Computed values

HSE06 gives PbNbNO2 (P4/mmm, tetragonal) a calculated band gap of 0.55 eV.

r²SCAN predicts that ordered Sn0.5Ge2.5N4 (F-43m, cubic) has a bulk modulus of 232 GPa.

PBEsol predicts that LaNiAl (P-62m) has a density of states within about 0.2 eV of the Fermi level of 0.720 states/eV per atom.

r²SCAN gives Ba2ZnWO6 (Fm-3m) a mean electron mass of 1.52 electron masses.

LDA predicts that AgPSe (Pnma, orthorhombic) (+1.6% isotropic strain within the (001) plane) has a density of states within about 0.4 eV of the Fermi level of 0.166 states/eV per atom.

HSE06 predicts that C12H30I4N2 (C2/m, monoclinic) (pressure: 3 GPa) has a calculated smallest direct gap of 2.892 eV.

PET-OMat-S (machine-learned potential) gives SrMg5P4 (P-3m1, trigonal) (applied [11-20]–[0001] shear of +0.75%) an energy relative to the unstrained cell of 0.125 meV/atom and a shear stress of 0.251 GPa.

r²SCAN gives Pt4SiGe3 (Pm) (-1% biaxial strain in the (100) plane) a lattice constant a of 5.816 Å, a lattice constant b of 3.635 Å, a lattice constant c of 6.040 Å, a density of 13.35 g/cm³, a mean distance to the nearest neighbour of 2.465 Å and a shortest distance from Pt to its first shell of neighbours of 2.401 Å.

HSE06+D3 predicts that C5H5ClIN (P2_1/m, monoclinic) (uniaxial [001] strain of -1.5%) has a volume of 14.4 Å³ per atom. In experiments on unstrained C5H5ClIN (P21/m), the volume is 14.63 Å³/atom (295 K, diffraction).

r²SCAN predicts that InGa5B2P8 (R3m) (+1.6% uniaxial strain along [0001]) has a volume of 18.9 Å³ per atom.

MACE-MPA-0 (machine-learned potential) predicts that TiZr8 (P6/mmm, hexagonal) (remark: without LO-TO splitting) has a top optical phonon of 130 cm⁻¹.

PET-OMAD-S (machine-learned potential) gives Zr4HfAlN6 (C2/m) (-1% biaxial strain in the (001) plane) a volume of 12.4 Å³ per atom.